AM05 run on Cs4Se2TeS3 (Cc, No. 9), P1 order with 62% unlike pairs (remark: doubtful: it includes the strain energy of another functional's geometry) finished: energy relative to the P1 order with 75% unlike pairs = -2.866 meV/atom
vdW-DF run on Nb2PtNiCu2Al2 (P-4m2) finished: density of states within about 0.2 eV of the Fermi level = 0.603 states/eV per atom
rev-vdW-DF2 run on CdO (Fm-3m) finished: volume = 13 Å³/atom; vs experiment: volume = 12.94 Å³/atom (diffraction)
HSE06 run on Sr3AsClBr2 (P4/mmm, No. 123), -0.5% biaxial strain in the (001) plane finished: lattice constant a = 6.144 Å, lattice constant c = 6.291 Å, density = 3.727 g/cm³, mean distance to the nearest neighbour = 3.072 Å, shortest distance from Cl to its first shell of neighbours = 3.072 Å, longest distance from Cl to its first shell of neighbours = 3.072 Å